[MACE-MPA-0 (machine-learned potential)] ScZrP2 (space group #74): incompressibility = 111 GPa
[MACE-MPA-0 (machine-learned potential)] ordered MgSnP0.5As1.5 (space group #6): incompressibility = 50 GPa
[DFT-r2SCAN] PbTaNO2 (space group #123): incompressibility = 217 GPa
[PET-OMat-S (machine-learned potential)] Ca8Pt (space group Fm-3m): incompressibility = 19 GPa
[PET-MAD-S 1.6 (machine-learned potential)] Cu4HgSn (space group #12): incompressibility = 107 GPa
[DFT-PBEsol] AgVF6 (space group R-3): incompressibility = 13 GPa
[DFT-PBEsol] Ti3N4 (space group #62): incompressibility = 236 GPa; vs experimental value: Ti3N4 (I-43d): bulk modulus = 290 GPa (X-ray P-V equation of state in a diamond anvil cell)
[PET-OMAD-S (machine-learned potential)] Cu3PSSe3 (space group #8): incompressibility = 78 GPa
[SevenNet-0 (machine-learned potential)] RhNi3Al4 (space group P4/mmm): incompressibility = 162 GPa
[SevenNet-l3i5 (machine-learned potential)] NiMo5 (space group #65): incompressibility = 229 GPa
[SevenNet-l3i5 (machine-learned potential)] TaVIr2 (space group #107): incompressibility = 269 GPa
[PET-OMat-S (machine-learned potential)] ScCo2Al5 (space group #139): incompressibility = 107 GPa
[DFT-PBEsol] WFePt6 (space group #123): incompressibility = 280 GPa
[r2SCAN+rVV10] HfVS3Se (space group Pm): incompressibility = 37 GPa
[Stillinger-Weber (force field)] Cd3ZnSeTe3 (space group P3m1): incompressibility = 48 GPa
[SevenNet-0 (machine-learned potential)] BAl2Sb2As (space group #156): incompressibility = 61 GPa